[GGA-PBEsol] ZrOsP (space group P-62m): mean atomic volume = 15.1 Å³/atom
[r²SCAN] MoGeSi (space group I4/mmm): mean atomic volume = 15.1 Å³/atom
[r²SCAN] HoCuS2 (space group Pnma): mean atomic volume = 20.4 Å³/atom; vs experiment: volume 20.76 Å³/atom (diffraction)
[r2SCAN+rVV10] ordered KBr0.5Cl0.5 (space group R-3m): mean atomic volume = 32.5 Å³/atom
[r²SCAN] Rh2NbSn (space group I4/mmm): mean atomic volume = 16.1 Å³/atom
[r²SCAN] CsC2O2 (space group C2/m): mean atomic volume = 18.9 Å³/atom
[r2SCAN+D4] CdCl2·2H2O (space group C2/m): mean atomic volume = 13.8 Å³/atom
[r²SCAN] Rb2NaTlF6 (space group Fm-3m): mean atomic volume = 17.0 Å³/atom
[r2SCAN+rVV10] Cs2ZnSiTe4 (space group I-42m): mean atomic volume = 36.0 Å³/atom
[r2SCAN+rVV10] BaNiO3-type BaTiSe3: mean atomic volume = 25.7 Å³/atom
[r²SCAN] Zr3CdAl (space group Cmmm): mean atomic volume = 20.9 Å³/atom
[HSE] Re3BeAlSi4 (space group I4mm): mean atomic volume = 12.6 Å³/atom
[r²SCAN] GeTaN3 (space group C2/m): mean atomic volume = 11.6 Å³/atom
[r²SCAN] MoReBe4 (space group F-43m): mean atomic volume = 10.0 Å³/atom
[r²SCAN] LiAlS2 (space group Pna2_1): mean atomic volume = 19.9 Å³/atom
[r²SCAN] ordered Mg0.5Hg0.5O (space group R-3m): mean atomic volume = 13.3 Å³/atom